Simulation summary

According to PBE, Ni4SiGe3 (space group Cm) has a density of states within about 0.2 eV of the Fermi level of 0.396 states/eV per atom. According to MACE-MPA-0 (machine-learned potential), Co2RhRu (space group R-3m) has a lowest optical phonon at the zone centre (negative if imaginary) of 85.01 cm⁻¹. According to PBE, NiPd2Mo2Si4 (space group P3m1) has a volume of 16.0 Å³ per atom. At the PET-OMat-S (machine-learned potential) level, Hf2N2S (space group P63/mmc) (-3% biaxial strain in the (0001) plane) shows a volume of 13.7 Å³ per atom. At the PET-OMat-S (machine-learned potential) level, MnFe2Ge (space group Fm-3m) (remark: not the ground state) shows a formation energy of -0.14 eV per atom. According to PET-OMat-S+D3(BJ) (machine-learned potential), pyrite-type HAlO2 has a bulk modulus of 215 GPa. In experiments on HAlO2 (Pmn21), the bulk modulus is 162.9 GPa (single crystal, Brillouin scattering). At the LDA level, Ga2PAs (space group Pmm2) shows a density of 4.893 g/cm³ and a mean distance to the nearest neighbour of 2.368 Å. At the HSE06 level, hedenbergite (FeCaSi2O6) (spins alternating (001) planes) shows a calculated smallest direct gap of 3.726 eV and a largest spin moment on one atom of 3.687 μB. At the PET-OMat-S (machine-learned potential) level, Sn4AuIn4Ni (space group C2) shows a shear modulus (Hill average) of 17.03 GPa, a Young's modulus (Hill average) of 45.95 GPa, a Poisson's ratio (Hill average) of 0.349, a longitudinal speed of sound in a polycrystal of 3.010 km/s, a transverse speed of sound in a polycrystal of 1.450 km/s and an elastic Debye temperature of 167.4 K. At the PBE level, CuAuZr2Si4 (space group P-4m2) shows a density of states within about 0.2 eV of the Fermi level of 0.423 states/eV per atom. According to r2SCAN, NbTiPb2O6 (space group P4/mmm) (at 20 GPa) has a density of states within about 0.2 eV of the Fermi level of 0.229 states/eV per atom. At the PBEsol level, Lu2MgO4 (space group I4/mmm) (at 1.5 GPa) shows a calculated smallest direct gap of 3.553 eV. At the PBEsol level, Al2In4As5Sb (space group Cm) (+1% biaxial strain in the (100) plane) shows an energy relative to the unstrained cell of 1.673 meV/atom and a mean in-plane stress, positive in tension of 1.128 GPa. At the GW (G0W0 from PBE) level, MoSSe (space group P-6m2) (+3.6% biaxial strain in the (0001) plane) (remark: doubtful) shows a calculated band gap of 0.78 eV. As measured, MoSSe (P3m1) has a band gap of 1.96 eV (film, 1 layer, 13 K, scanning tunnelling spectroscopy). According to r2SCAN, Mn3Li2Na4O6 (space group C2/c) has a largest spin moment on one atom of 4.380 μB. According to revPBE, Ga4In2P5As (space group Cm) (-3.6% uniaxial strain along [100], other dimensions held) has a hole mass (harmonic mean over directions) of 0.253 m_e. According to r2SCAN, CrHf3N4 (space group Pm-3m) has a density of states within about 0.2 eV of the Fermi level of 0.257 states/eV per atom, a spin polarisation near the Fermi level of 17.40 %, a shear modulus (Hill average) of 178.7 GPa, a Young's modulus (Hill average) of 439.0 GPa, an elastic constant C11 of 571.7 GPa and an elastic constant C12 of 118.8 GPa. According to CHGNet 0.3.0 (machine-learned potential), CaCu5-type Cu5La has a volume of 15.8 Å³ per atom. At the GFN1-xTB (tight binding) level, Si8C3Ge5 (space group Pm) shows a volume of 18.7 Å³ per atom. At the rev-vdW-DF2 level, PtSn2Se6 (space group P-3m1) shows a volume of 24.9 Å³ per atom. At the r2SCAN level, Al2ScInN4 (space group P-42m) shows an electron effective mass of 0.28 electron masses. According to PBEsol, Mg2OsH6 (space group Fm-3m) (-1.5% biaxial strain in the (111) plane) has a static dielectric constant of 15.4. According to RPBE, Nb2W (space group P-3m1) has a density of states within about 0.2 eV of the Fermi level of 0.948 states/eV per atom and a mean Fermi velocity of 4.796 10⁵ m/s. At the PET-OMat-S (machine-learned potential) level, PdPt2Si (space group P21/m) shows a bulk modulus of 149 GPa.